Task: estimate the r2SCAN result for CsCl-type neptunium monotelluride.
Answer: formation enthalpy -1.13 eV atom⁻¹

Q: What does LDA give for Sn2As2Te5 in P3m1 (P3m1 order with 21% unlike pairs) (remark: doubtful: it includes the strain energy of another functional's geometry)?
A: The energy relative to the P-3m1 ordering with 29% unlike pairs is -0.177 meV per atom.

Q: What does GLLB-SC give for tetragonal CsBe₄As₃ in P4/mmm?
A: The calculated minimum direct band gap is 1.464 eV.

Q: What does PBEsol give for monoclinic Fe₄PtCo₃ in C2/m?
A: The average Co-site bond length (12 nearest neighbors) is 2.521 Å.

Task: estimate the HSE06 result for KScTe2 in R-3m.
Answer: V/N 32.6 Å³ per atom

Q: What does r2SCAN give for tetragonal Cs₂Ca₂PAs in I-4m2?
A: The V/N is 36.1 Å³ per atom.

Q: What does PET-OMat-S (machine-learned potential) give for tetragonal LiMgPdSn in P4₂22?
A: The V/N is 17.6 Å³ per atom.
Experimentally, LiMgPdSn (F-43m) has a volume of 16.54 Å³/atom (diffraction).

Task: estimate the OFR2 result for cubic Pd₇Hg in Fm-3m.
Answer: calculated bandgap 0.00 eV

Q: What does r2SCAN give for hexagonal Zr₆GaSi in P-6m2?
A: The formation enthalpy is -0.36 eV atom⁻¹.

Task: estimate the PBEsol result for tetragonal BaMn₂Sn₂ in I4/mmm.
Answer: near-Fermi-level density of states (DOS, window half-width ≈ 0.2 eV) 0.409 states/eV per atom and largest local magnetic moment (spin contribution) 3.604 μB

Task: estimate the PBEsol result for cubic ReRuFeAl in F-43m.
Answer: V/N 13.1 Å³ per atom

Q: What does r2SCAN+D3(BJ) give for trigonal HfZr₃STe₇ in P3m1 (at p = 4.5 GPa)?
A: The V/N is 26.5 Å³ per atom.